{"formula": "GaAl3BAs5", "sg": "R3m", "case": "(11-20) surface plane, 5.8 Å thick layer", "xc": "MS-PBEl", "remark": "doubtful: the gap is so narrow that the bands may be crossed or inverted", "calculated lowest direct band-gap energy E_dir [eV]": 0.095}
{"formula": "Ni2AuSn", "sg": "I4/mmm", "case": "(101) surface, 13.2 Å film", "xc": "DFT-PBEsol", "density of states N(E) averaged over approximately E_F ± 0.2 eV [states/eV per atom]": 0.584}
{"formula": "Ti3Ga5", "sg": "Pmmm", "case": "Ta substituting for Ti (next to 8 Ga and 4 Ti), 1 in 12", "xc": "DFT-r2SCAN", "substitution energy [eV]": 0.57}
{"formula": "β-TeO3", "xc": "mTASK", "calculated largest eigenvalue gap in the neighborhood of the Fermi level [eV]": 2.502, "calculated E_LUMO − E_HOMO [eV]": 2.502, "lab value": "band gap = 3.25 eV (VF3-type rhombohedral (phase I, beta-TeO3), powder)"}
{"formula": "MnNi2Ga3", "sg": "P4/mmm", "case": "(101) surface, 10.5 Å film", "xc": "DFT-PBEsol", "density of states N(E) averaged over approximately E_F ± 0.2 eV [states/eV per atom]": 0.538, "spin polarization ratio near the Fermi energy [%]": -5.40, "maximum site-projected spin moment [μ_B]": 2.395}
{"formula": "SrPdSn", "sg": "P-62m", "xc": "DFT-PBEsol", "density of states N(E) averaged over approximately E_F ± 0.4 eV [states/eV per atom]": 0.487}
{"formula": "Hf4Zr3Ti", "sg": "Pmn21", "case": "Sc substituting for Zr (site 1 of 2), 1 in 12", "xc": "DFT-r2SCAN", "density of states N(E) averaged over approximately E_F ± 0.4 eV [states/eV per atom]": 0.926}
{"formula": "PH4Br", "sg": "P4/nmm", "case": "nanosheet, 2-layer-thick film", "xc": "HSE06+D3", "electron band mass [m₀]": 0.77}
{"formula": "Mo2SiGe3", "sg": "Cm", "case": "(010) surface, 9.8 Å film", "xc": "DFT-HSE06", "density of states N(E) averaged over approximately E_F ± 0.2 eV [states/eV per atom]": 0.393}
{"formula": "Sb2S2Te", "sg": "R3m", "case": "nanosheet, 1 ML", "xc": "r²SCAN+D3(BJ)", "hole effective mass m_h* harmonically averaged over directions [m₀]": 0.541}
{"formula": "Cs2RuCl4Br2", "sg": "I4/mmm", "xc": "DFT-r2SCAN", "maximum site-projected spin moment [μ_B]": 1.435}
{"formula": "Sr4Ni4Sb3AsN2", "sg": "P1", "xc": "WC", "remark": "doubtful: it includes the strain energy of another functional's geometry", "Sr2Ni2As2N–Sr2Ni2Sb2N mixing energy (C2/m endmembers as reference) [meV/atom]": 10.62}